Calculated properties

Formula	Space group	System	Method	Computed band gap [eV]	expt.
MgZnO2	R-3m	-	HSE12	5.0	MgZnO2 (alloy, P63mc): band gap = 4.5 eV (film)
kesterite Cu2ZnSnSe4	I-4	-	hybrid DFT (HSE06)	0.8	band gap = 0.95 eV (tetragonal (kesterite or stannite), 300 K, spectroscopic ellipsometry)
Pb6Se5	C2/m	-	DFT-PBEsol	0.0	-
PbMgSnSe3	Imm2	-	DFT (LDA)	0.2	-
Rb2ZrCl2Br4	C2/m	-	DFT (LDA)	2.8	-
Y3Ni2O6	I4/mmm	-	DFT (r2SCAN)	0.0	-
ScCuS2	P-421m	-	GW (G0W0@r2SCAN)	1.7	ScCuS2 (P3m1): band gap = 1.8 eV (optical absorption)
CoPt4	I4/m	-	hybrid DFT (HSE06)	0.0	-
Sc2InGa2N5	C2/m	-	GW (G0W0@HSE06)	3.3	-
Pb2Cd2S3Te	Cm	+0.8% uniaxial deformation along [010]	WC	0.6	-
InAg	P63/mmc	-	r2SCAN-L	0.0	-
CdHg2Te3	Cmc21	-	optB86b-vdW	0.0	-
Zr4InGa	I422	-	DFT (LDA)	0.0	-
CsRbLi2S2	P4mm	-	DFT (LDA)	2.6	-
KBaI3	Cmcm	-	r2SCAN+rVV10+SOC	3.6	-
YSc3In2N6	P3m1	+1.5% biaxial strain parallel to (10-10)	DFT (r2SCAN)	0.8	-